{"compound": "monoclinic ZrNiZn3", "space_group": "#11", "method": "HSE06", "theoretical VBM–CBM gap [eV]": 0.0}
{"compound": "tetragonal Cs2NiCl5", "space_group": "#107", "method": "HSE06", "theoretical VBM–CBM gap [eV]": 1.8}
{"compound": "monoclinic Ti3CuAl2(001) surface", "space_group": "#10", "system": "6.8 Å film", "method": "r2SCAN+D3(BJ)-ATM", "theoretical VBM–CBM gap [eV]": 0.0}
{"compound": "rhombohedral Zr2InN(11-20) surface", "space_group": "#166", "system": "4.9 Å film", "method": "HSE12s", "theoretical VBM–CBM gap [eV]": 0.0}
{"compound": "hexagonal Ca3PdAl3Ge2", "space_group": "#189", "method": "WC", "theoretical VBM–CBM gap [eV]": 0.0}
{"compound": "Mg3Ir2Ag", "system": "(110)-cut slab, about 11 Å thick (on the ordered crystal's own axes), with Au for the outermost Ag", "method": "HSE06", "theoretical VBM–CBM gap [eV]": 0.0}
{"compound": "hexagonal FrMnBr3", "space_group": "#194", "method": "HSE06", "remark": "not the ground state", "theoretical VBM–CBM gap [eV]": 3.9}
{"compound": "orthorhombic NbW3Mo2(010) surface", "space_group": "#74", "system": "9.5 Å film", "method": "HSE06", "theoretical VBM–CBM gap [eV]": 0.0}
{"compound": "Al4PAsSb2", "space_group": "Amm2", "method": "r²SCAN", "theoretical VBM–CBM gap [eV]": 1.0}
{"compound": "L12 TiRh3(111) surface", "system": "11.0 Å film", "method": "MS-PBEl", "theoretical VBM–CBM gap [eV]": 0.0, "experiment": "bulk TiRh3 (Pm-3m): band gap 0 eV (a metal, no gap)"}
{"compound": "Cu4In5Sn3", "space_group": "I-42m", "method": "PBEsol", "theoretical VBM–CBM gap [eV]": 0.0}
{"compound": "orthorhombic Ti2V4Pd3", "space_group": "#42", "method": "HSE06", "theoretical VBM–CBM gap [eV]": 0.0}
{"compound": "Mg2Zn3S4Te", "space_group": "R3m", "method": "N12", "theoretical VBM–CBM gap [eV]": 0.4}
{"compound": "trigonal ScCuS2", "space_group": "#156", "method": "RS-DDH", "theoretical VBM–CBM gap [eV]": 1.8, "experiment": "band gap 1.8 eV (optical absorption)"}
{"compound": "tetragonal Zn4Cd3InGa4", "space_group": "#107", "method": "LDA", "theoretical VBM–CBM gap [eV]": 0.0}
{"compound": "monoclinic CsRb2Au3SbAs", "space_group": "#8", "method": "LDA", "theoretical VBM–CBM gap [eV]": 1.1}
{"compound": "ScCo2", "space_group": "P63/mmc", "system": "(10-10) surface, 4.1 Å film", "method": "r2SCAN+rVV10", "theoretical VBM–CBM gap [eV]": 0.0, "experiment": "bulk ScCo2 (MgCu2 type, Fd-3m): band gap 0 eV (a metal, no gap)"}
{"compound": "monoclinic HgGa2Se2", "space_group": "#12", "method": "LDA", "theoretical VBM–CBM gap [eV]": 0.7}
{"compound": "tetragonal AuCu3Al2(001) surface", "space_group": "#141", "system": "11.5 Å film", "method": "HSE06", "theoretical VBM–CBM gap [eV]": 0.0}
{"compound": "tetragonal MoGaO4(110) surface", "space_group": "#109", "system": "6.9 Å film", "method": "HSE03", "theoretical VBM–CBM gap [eV]": 0.9}
{"compound": "IrGa2O6", "system": "(010) film, about 10 Å thick (on the ordered crystal's own axes), with S for the outermost O", "method": "HSE06", "remark": "doubtful", "theoretical VBM–CBM gap [eV]": 0.4}
{"compound": "Pd3NiSb8", "space_group": "R-3", "system": "(0001) surface, 7.4 Å film", "method": "LDA", "theoretical VBM–CBM gap [eV]": 0.0}
{"compound": "TiTa2W8", "system": "(001) film, about 14 Å thick (on the ordered crystal's own axes), with Mo for the outermost W", "method": "v2-sregTM", "theoretical VBM–CBM gap [eV]": 0.0}
{"compound": "Ca2Au6Sb", "system": "(10-10)-cut slab, about 11 Å thick (on the ordered crystal's own axes)", "method": "HSE12s", "theoretical VBM–CBM gap [eV]": 0.0}